Calculated properties

r2SCAN meta-GGA gives YMg₂In (P4/mmm) a resistivity at 300 K of 15.7 μΩ cm.
DFT (PBE) predicts that WGa₂Ge (P4₂/mnm) has a density of 8.30 g/cm³, an energy above competing phases of 101 meV/atom, a cohesive energy of 4.29 eV/atom and a states at Fermi level of 0.32 per eV per atom.
a learned potential, on a structure that the potential relaxed and DFT didn't gives Li₄CdAs (P4/nmm) a volume by a learned potential, on a structure that it relaxed and DFT didn't of 15.82 Å³ per atom, a formation energy by a learned potential, on a structure that it relaxed and DFT didn't of -0.539 eV per atom and an energy above rivals by a learned potential, on a structure that it relaxed and DFT didn't of 92 meV per atom.
r2SCAN meta-GGA gives Li₂Mg₂HgCd₅ (R-3m) a width of the hyperbolic range of photon energy of 0.00 eV, a chroma C* of 3, a lightness L* of 94, a redness a* of -2, a yellowness b* of 3 and a least plasma energy over polarisations of 6.34 eV.
r2SCAN+rVV10 predicts that Zn2F5 (Immm) has a computed band gap of 0.00 eV.
r2SCAN meta-GGA gives ZrNiGa (P-62m) a volume of 15.5 Å³ per atom.
HSE06 hybrid DFT predicts that CuBS2 (I-42d) has a computed band gap of 2.75 eV. In experiments on CuBS2 (I-42d), the band gap is 3.61 eV (powder, UV-Vis diffuse reflectance).
r2SCANh gives Ca₂CoMnO₆ (R-3) a computed band gap of 1.29 eV.